First-principles data

* LuAg2GaO4 (P-1), C2/m order: DFT-PBE calculated band gap 1.04 eV
* MgVPCl (P4/mmm): DFT-PBEsol calculated band gap 0.00 eV
* ScInN2 (P4/mmm), +2.25% shear strain between [100] and [001]: GW (G0W0 from PBE) calculated band gap 1.09 eV
* HfCl4 (P2/c), -1% uniaxial strain along [100]: HSE06@PBE calculated band gap 5.46 eV
* cubic PbHfO3 (Pm-3m): DFT-r2SCAN calculated band gap 2.93 eV [observed: PbHfO3 (perovskite, Pbam): band gap = 3.4 eV (optical measurement)]
* tetragonal SrTiO3: DFT-PBEsol calculated band gap 1.81 eV [observed: band gap = 3.26 eV (perovskite, single crystal, 3 K, optical absorption)]
* ZrTaNb2N4 (R-3m), at 4 GPa: PBE+rVV10L calculated band gap 0.00 eV
* SnSi4Ge5 (Cm): GFN1-xTB (tight binding) calculated band gap 0.34 eV
* spinel CdIn2O4: LAK calculated band gap 1.75 eV
* CdF2 (Fm-3m), on the lattice of HgF2: DFT-PBE calculated band gap 2.56 eV [observed: unstrained CdF2 (cubic fluorite, Fm-3m): band gap = 8.0 eV]
* ZrNbNi2 (Pm), -2.4% uniaxial strain along [010]: DFT-PBEsol calculated band gap 0.00 eV
* Ge7Si (P3m1): DFT (LDA) (remark: doubtful: the result may owe much to the strain of another method's geometry) calculated band gap 0.00 eV